First-principles data

Crystal; Space group; System; observed; Theory; Result
Al₂Fe₃Si₄; Cmcm, orthorhombic; -; -; r2SCAN; E_form -0.25 eV atom⁻¹
Mg₂SiO₄ (magnesium orthosilicate); Fd3̄m, cubic; -; bulk modulus 165.8 GPa (ringwoodite, adiabatic, hydrous with 2.30 wt% H2O, Brillouin); r2SCAN; incompressibility 192 GPa
cubic perovskite strontium titanate; -; -; formation enthalpy -1671 kJ/mol (298 K, Kubaschewski's thermochemical tables); r2SCAN; E_form -3.45 eV atom⁻¹
PrRhIn; P-62m; (11-21) surface; -; r2SCAN; E_surf 1.05 J/m^2